Simulation summary

Crystal  Space group  measured  Theory  Elastic Debye temperature [K]
BaTa2O6  P-31m  -  PBEsol  310.4
MoNb2Ti4  P-1, No. 2  -  PBEsol  298.9
VNbO4  C2/m  -  PET-OMat-S (machine-learned potential)  501.6
Cd2PdMn3Ti2  Fmmm, No. 69  -  PET-OMat-S (machine-learned potential)  296.9
Li5CaZn5Sn  Cm  -  PET-MAD-S 1.6 (machine-learned potential)  226.9
Ni2La2SrBaO8  Amm2, No. 38  LaSr0.5Ba0.5NiO4 (alloy, I4/mmm): Debye temperature = 368 K (calorimetric, T^3 term of specific heat below 16 K)  PET-OMAD-S (machine-learned potential)  390.4
GaCoRhFe  F-43m, No. 216  -  PBEsol  383.8
Ga3AlHf8N4  R-3m, No. 166  -  PET-OMat-S (machine-learned potential)  343.5
CrGe2  Pnma, No. 62  -  PBEsol  523.9
Ni3Cu3Sb2  Fmmm, No. 69  -  MACE-MPA-0 (machine-learned potential)  300.8
GaZn2PN4  I-4, No. 82  -  PBEsol  649.7
AlGaMgSe2S2  C2, No. 5  -  r2SCAN  300.7
Au4Y4Si3Ge  Cm, No. 8  -  r2SCAN  286.2
CoRuP2  P21/m  -  PBEsol  539.8
AgCu3Y4Se8  P3m1, No. 156  -  MACE-MPA-0 (machine-learned potential)  236.6
Bi2GaZr3Hf3  P-62m, No. 189  -  HSE06  286.0